Computed values

Formula & Space group & Case & experiment & Functional & Remark & Result \\
\hline
KLiO$_{4}$S & I-4 & - & KLiO4S (II, P63): size of the birefringence = 0.0006 (at 546.1 nm); KLiO4S (P63): refractive index = 1.4759 (single crystal, at 486 nm, in the basal plane) & DFT-PBEsol & - & average high-frequency dielectric constant 2.116; directionally averaged long-wavelength refractive index 1.455; extraordinary minus ordinary refractive index -0.004 \\
BaCaCdTe3 & Cmcm & - & - & r2SCAN+D3(BJ) & - & average high-frequency dielectric constant 6.417; directionally averaged long-wavelength refractive index 2.533 \\
Cs3In2I5 & C2/m & - & - & DFT-PBEsol & - & average high-frequency dielectric constant 4.163; directionally averaged long-wavelength refractive index 2.040 \\
MgPbC4N4S4 & I-4 & - & - & DFT-PBEsol & - & average high-frequency dielectric constant 3.962; directionally averaged long-wavelength refractive index 1.990; extraordinary minus ordinary refractive index -0.085 \\
BiCa$_{4}$ISe$_{2}$ & I4/mmm & lattice fixed to that of Ca$_{4}$BiTe$_{2}$I & - & DFT-PBEsol & doubtful & average high-frequency dielectric constant 7.161; directionally averaged long-wavelength refractive index 2.676 \\
c-indium sesquioxide & - & (111) in-plane biaxial strain of -1.5% & unstrained In2O3 (Ia-3): refractive index = 1.95 (at 1250 nm); unstrained In2O3 (bixbyite, Ia-3): electronic permittivity = 4.6 & r2SCAN+D3(BJ) & - & average high-frequency dielectric constant 4.272; directionally averaged long-wavelength refractive index 2.067 \\
PdPbF6 & R-3 & +2% biaxial strain in the (0001) plane, other dimensions held & - & SG4 & - & average high-frequency dielectric constant 3.766; directionally averaged long-wavelength refractive index 1.941 \\
Au2CdZn3AlGaS8 & P1 & - & - & DFT-PBEsol & doubtful & average high-frequency dielectric constant 7.255; directionally averaged long-wavelength refractive index 2.693 \\
N$_{4}$O$_{2}$TiZr$_{3}$ & Amm2 & - & - & r2SCAN+D3(BJ)-ATM & - & average high-frequency dielectric constant 5.821; directionally averaged long-wavelength refractive index 2.413 \\
cubic trihafnium tetranitride & - & - & - & DFT-r2SCAN & - & average high-frequency dielectric constant 10.08; directionally averaged long-wavelength refractive index 3.174; extraordinary minus ordinary refractive index 0.000 \\
IO$_{2}$PbSb & P2$_{1}$/m & - & - & DFT-PBEsol & - & average high-frequency dielectric constant 6.304; directionally averaged long-wavelength refractive index 2.511 \\
SeTeZn$_{2}$ & Cm & - & - & DFT-PBEsol & doubtful & average high-frequency dielectric constant 6.934; directionally averaged long-wavelength refractive index 2.633 \\
α-Si3N4 & P31c & +2.25% shear strain between [0001] and [11-20] & unstrained Si3N4 (amorphous): electronic permittivity = 4.2; unstrained Si3N4 (α, P31c): refractive index = 2.1 (single crystal) & r2SCAN+D3(BJ)-ATM & - & average high-frequency dielectric constant 4.019; directionally averaged long-wavelength refractive index 2.005 \\
HfSnO4 & I41/a & - & - & DFT-r2SCAN & - & average high-frequency dielectric constant 4.618; directionally averaged long-wavelength refractive index 2.149; extraordinary minus ordinary refractive index -0.085 \\
KScTe$_{2}$ & R-3m & - & - & DFT-r2SCAN & - & average high-frequency dielectric constant 7.022; directionally averaged long-wavelength refractive index 2.650 \\
MgCd2S3 & P3m1 & -1% biaxial strain in the (0001) plane & - & r2SCAN+D3(BJ)-ATM & - & average high-frequency dielectric constant 4.802; directionally averaged long-wavelength refractive index 2.191 \\
B1 lead(II) telluride & - & +3.6% strain applied along the [111] axis & unstrained PbTe (Fm-3m): electronic permittivity = 31.8; unstrained PbTe (rock salt, Fm-3m): refractive index = 5.7 (300 K) & DFT-r2SCAN & doubtful & average high-frequency dielectric constant 22.38; directionally averaged long-wavelength refractive index 4.731 \\
Ba$_{2}$Sb$_{2}$Se$_{5}$ & P2$_{1}$/c & - & - & r2SCAN+D3(BJ) & - & average high-frequency dielectric constant 8.002; directionally averaged long-wavelength refractive index 2.829 \\
Br$_{3}$CaCl$_{3}$MgTl$_{2}$ & P1 & - & - & N12 & doubtful: the cells may differ in a second way, such as a distortion that only some of them made, so their differences needn't come from the stated change & average high-frequency dielectric constant 3.741 \\
Ac$_{4}$BrClN$_{2}$O$_{2}$ & C222 & - & - & DFT-r2SCAN & - & average high-frequency dielectric constant 4.703; directionally averaged long-wavelength refractive index 2.169 \\
HgMgTe$_{3}$Zn & Cm & - & - & DFT-PBEsol & doubtful & average high-frequency dielectric constant 9.149; direction-averaged lattice contribution to the thermal conductivity at 300 K 2.137 W/mK; average κ$_{L}$ at 300 K (isotopically pure) 2.156 W/mK; directionally averaged long-wavelength refractive index 3.025 \\
Na3LiBe2S4 & Cm & - & - & DFT-r2SCAN & - & average high-frequency dielectric constant 3.829; directionally averaged long-wavelength refractive index 1.957 \\
Au2Al2S3Se & C2 & on the lattice of Ag2Al2S3Se & - & DFT-PBEsol & - & average high-frequency dielectric constant 7.885; directionally averaged long-wavelength refractive index 2.808 \\
alpha-PbO2-type germanium oxide & - & - & GeO2 (P42/mnm): electronic permittivity = 4.4 (along c); GeO2 (amorphous): refractive index = 1.616 (at 589 nm) & DFT-r2SCAN & - & average high-frequency dielectric constant 4.106; directionally averaged long-wavelength refractive index 2.026 \\